{"compound": "monoclinic ordered Sb2S1.5Te1.5", "space_group": "C2/m", "system": "(100)-plane biaxial strain: +0.75%", "method": "PBE+D3(BJ)", "longest Sb–neighbour distance in the first coordination sphere [Å]": 3.061, "out-of-plane strain normal to (100) [%]": -0.728}
{"compound": "In2AlGaO6", "space_group": "Cm", "method": "MACE-MPA-0 (machine-learned potential)", "ΔH_f [eV/atom]": -2.15}
{"compound": "orthorhombic disilicon dinitride oxide", "space_group": "Cmc2_1", "method": "HSE06@PBE", "calculated energy band gap [eV]": 6.50}
{"compound": "SiO2", "space_group": "I41/amd", "method": "PBEsol", "energy difference ΔE with respect to the Fddd phase [meV atom⁻¹]": 123.0}
{"compound": "trigonal InAl2P2As", "space_group": "P3m1", "method": "PET-MAD-S 1.6 (machine-learned potential)", "V/N [Å³ per atom]": 23.0}
{"compound": "orthorhombic SnPbGe2", "space_group": "Pmm2", "method": "PBE", "V/N [Å³ per atom]": 31.5}
{"compound": "rhombohedral LiTlF4", "space_group": "R-3m", "method": "SevenNet-0 (machine-learned potential)", "elastic stiffness c44 [GPa]": 30.62, "isotropic Poisson ratio (VRH)": 0.391, "longitudinal wave velocity of the polycrystalline aggregate [km s⁻¹]": 3.519, "transverse elastic wave velocity in the polycrystal [km s⁻¹]": 1.488, "elastic Debye temperature θ_D [K]": 214.3}
{"compound": "orthorhombic Si2GeO6", "space_group": "C222", "system": "(001)-plane biaxial strain: -1%", "method": "PBE+D3(BJ)", "remark": "doubtful", "hole effective mass m_h* harmonically averaged over directions [m0]": 2.542}
{"compound": "wurtzite AlAs", "space_group": "P63mc", "measured": "AlAs (F-43m): volume = 22.67 Å³/atom (diffraction)", "method": "WC", "V/N [Å³ per atom]": 22.9}
{"compound": "rhombohedral TaAl", "space_group": "R-3m", "measured": "TaAl (phase not stated): formation enthalpy = -19.2 kcal/mol (298 K)", "method": "PET-MAD-S 1.6 (machine-learned potential)", "ΔH_f [eV/atom]": -0.15}
{"compound": "tetragonal sodium tetrathiostannate", "space_group": "P-42_1c", "system": "[110] axis strained uniaxially by +2%", "method": "HSE06@PBE", "calculated lowest direct band-gap energy E_dir [eV]": 3.042}
{"compound": "Pb2ZrRuO6", "space_group": "P4mm", "method": "RPBE", "V/N [Å³ per atom]": 14.0}
{"compound": "trigonal EuAl2Si2", "space_group": "P-3m1", "system": "[0001] axis strained uniaxially by +1%", "measured": "unstrained EuAl2Si2 (P-3m1): saturation moment per atom = 1.4 μB (single crystal, in a saturating field, 2 K, SQUID magnetisation)", "method": "PBE", "net spin moment [μB per atom]": 1.38}
{"compound": "Mg", "space_group": "Fm-3m", "method": "PBEsol", "remark": "doubtful", "average v_F [10⁵ m/s]": 10.86}
{"compound": "TiSiO4", "space_group": "Imm2", "method": "HSEsol", "calculated energy band gap [eV]": 5.57}
{"compound": "trigonal HfTiMoN3", "space_group": "P3m1", "system": "(11-20)-plane biaxial strain: -4.5%", "method": "PBEsol", "out-of-plane strain normal to (11-20) [%]": 7.081}
{"compound": "rhombohedral ordered KCl0.5Br0.5", "space_group": "R-3m", "system": "[11-20] axis strained uniaxially by -1.5%", "method": "SevenNet-l3i5+D3(BJ) (machine-learned potential)", "V/N [Å³ per atom]": 32.8}
{"compound": "L10 NiCu", "space_group": "P4/mmm", "method": "r2SCAN", "remark": "doubtful: it includes the strain energy of another functional's geometry", "ΔH_f [eV/atom]": 0.09}
{"compound": "Sr2VGe2O8", "space_group": "P4bm", "method": "PBE+U", "V/N [Å³ per atom]": 15.4}
{"compound": "orthorhombic Sn2FeNbO6", "space_group": "Pmm2", "method": "PBE", "V/N [Å³ per atom]": 14.4}
{"compound": "orthorhombic Sc2V3Si3", "space_group": "Amm2", "method": "PBE", "ΔH_f [eV/atom]": -0.61}
{"compound": "trigonal HfZr3Mo2N6", "space_group": "P-3m1", "method": "HSEsol", "calculated energy band gap [eV]": 0.00}
{"compound": "orthorhombic SrHfMo2P6", "space_group": "Pma2", "system": "(001)-plane biaxial strain: +1.5%", "method": "PBEsol", "D(E) averaged from about 0.4 eV below to about 0.4 eV above E_F [states/eV per atom]": 0.431, "E_strain [meV atom⁻¹]": 5.508, "mean in-plane stress (negative in compression) [GPa]": 3.356}
{"compound": "tetragonal NaGa4", "space_group": "I4/mmm", "method": "PBEsol", "lowest zone-center optical phonon frequency (negative if imaginary) [cm^-1]": 56.95}